TaCo4Al3 (#139) by HSE06 hybrid DFT -> theoretical band gap 0.0 eV
K4AgCl5 (110) (#79), d_slab = 13.5 Å by HSE06 hybrid DFT -> theoretical smallest direct gap 4.613 eV
Cu2GeTe3 (#36) by DFT (PBEsol) -> volume 26 Å³ per atom
scheelite-type ScVO4, antimony-on-scandium substitution, sublattice concentration 1/4 by GW (G0W0@r2SCAN) -> theoretical widest gap near the Fermi level 2.978 eV, theoretical gap between filled and empty levels 2.978 eV [observed: undoped ScVO4 (I41/amd): optical gap = 3.49 eV (77 K, lowest band of the luminescence excitation spectrum)]
Cu3Sn2Bi (#194), antimony-on-tin substitution, sublattice concentration 1/12 by AM05 (remark: doubtful: it includes the strain energy of another functional's geometry) -> substitution energy 0.0 eV
Fe2Pd5Au (Pbam) by DFT (PBEsol) -> lattice constant a 5.454 Å, lattice constant b 10.90 Å, lattice constant c 3.856 Å
Zr2NbTi3Ge2Si (#38) by PET-MAD-S 1.6 (machine-learned potential) -> shear modulus (Hill average) 72.56 GPa, Young's modulus (Hill average) 182.5 GPa, highest zone-centre vibration of the computed cell 432.3 cm⁻¹, energy of mixing from Zr3Ti3Ge2Si and Nb3Ti3Ge2Si in the P-62m structure 5.407 meV/atom, Poisson's ratio (Hill average) 0.258, longitudinal speed of sound in a polycrystal 5.954 km/s
InGaAl2P4 (P-4m2), neutral Al vacancy (site 1 of 3), 32-atom cell, from the pure elements by r2SCAN+D4 -> defect formation energy 5.5 eV
HfRuPdGa (#119) by HSE06 hybrid DFT (remark: doubtful: it includes the strain energy of another functional's geometry) -> energy of formation -0.8 eV per atom
MgIrP (Pnma), neutral P vacancy, 24-atom cell, from the pure elements by HSE06 hybrid DFT (remark: doubtful: it includes the strain energy of another functional's geometry) -> defect formation energy 1.1 eV
MgI2 (R-3m), sheet, 1 layer by r2SCAN+D3(BJ) -> electron affinity 2.4 eV
Zr5Zn (110) (#123), d_slab = 4.5 Å by HSE06 hybrid DFT -> work function 4.0 eV